First-principles data

We ran PBE+D4 on wurtzite InN [P63mc] (-3% biaxial strain in the (0001) plane) and found that its E_strain is 22.61 meV atom⁻¹ and its average in-plane normal stress (+ tensile, − compressive) is -7.862 GPa. We ran PBEsol on ullmannite (NiSbS) and found that its average volume per atom is 16.7 Å^3/atom. Measurements on it find a volume of 17.41 Å³/atom (diffraction). We ran LDA on cubic SrF₂ [Fm3̄m, cubic] and found that its bulk modulus B is 85 GPa. In experiments on SrF2 (Fm-3m), the bulk modulus is 70 GPa (cubic, polycrystal, 293 K). We ran WC on NaSn [P4/mmm] (on the lattice of NaBi) (remark: doubtful: the k-mesh, or the interpolation on it, may be too coarse) and found that its DOS near E_F (about ±0.2 eV) is 0.500 states/eV per atom. We ran r2SCAN on CuY [Pm3̄m, cubic] and found that its average volume per atom is 20.8 Å^3/atom. When γ-VH2 [Fm-3m] (-1.5% biaxial strain in the (001) plane, other dimensions held) is calculated with PBEsol, the calculated E_gap is 0.00 eV. We ran PET-OMAD-S (machine-learned potential) on MoZrC₂ [P6̄m2, hexagonal] and found that its average volume per atom is 11.2 Å^3/atom. When zinc-blende AlP [F-43m] (-1% uniaxial strain along [111]) is calculated with RPBE, the E_strain is 0.980 meV atom⁻¹ and the uniaxial stress (+ tensile, − compressive) is -1.485 GPa. We ran PBEsol on MgGeO₃ ilmenite and found that its a is 4.962 Å, its unit cell dimension c is 13.76 Å, its D_calc is 4.923 g cm⁻³ and its average nearest-neighbor distance is 1.902 Å. Experimentally, MgGeO3 (R-3) has a = 4.94, c = 13.76 Å (hexagonal, single crystal) and a density of 4.97 g/cm³ (ilmenite). When ReGa2 [P63/mmc] is calculated with r2SCAN, the DOS near E_F (about ±0.2 eV) is 0.331 states/eV per atom, the directionally averaged bare plasma frequency is 3.665 eV, the Drude plasma frequency for light polarized in the basal plane is 3.867 eV, the c-axis Drude plasma frequency is 3.222 eV, the ρ_0λ averaged over transport directions is 18.13 10⁻¹⁶ Ω m² and the basal-plane ρλ is 17.02 10⁻¹⁶ Ω m². When B2 AuZn [Pm-3m] (+0.5% uniaxial strain along [111]) is calculated with PBEsol, the DOS near E_F (about ±0.2 eV) is 0.233 states/eV per atom, the mean Fermi velocity ⟨v_F⟩ is 15.19 10⁵ m/s, the directionally averaged bare plasma frequency is 9.496 eV, the Drude plasma frequency for light polarized in the basal plane is 9.480 eV, the c-axis Drude plasma frequency is 9.526 eV and the ρ_0λ averaged over transport directions is 8.112 10⁻¹⁶ Ω m². When Ni₃Mg₂P [R3̄m, rhombohedral] is calculated with PBE, the average volume per atom is 13.0 Å^3/atom. When 4H-Ag [P63/mmc] (-1.5% biaxial strain in the (0001) plane) is calculated with PET-OMat-S (machine-learned potential), the E_strain is 4.052 meV atom⁻¹ and the average in-plane normal stress (+ tensile, − compressive) is -2.424 GPa. We ran r2SCAN on AlIn3 [Pm-3m] and found that its DOS near E_F (about ±0.4 eV) is 0.437 states/eV per atom. When GeSi3 [P-4m2] (-1.6% biaxial strain in the (001) plane) is calculated with Tersoff (force field), the average volume per atom is 20.3 Å^3/atom. When AlB2-type ZrB2 [P6/mmm] is calculated with LDA, the DOS near E_F (about ±0.2 eV) is 0.098 states/eV per atom.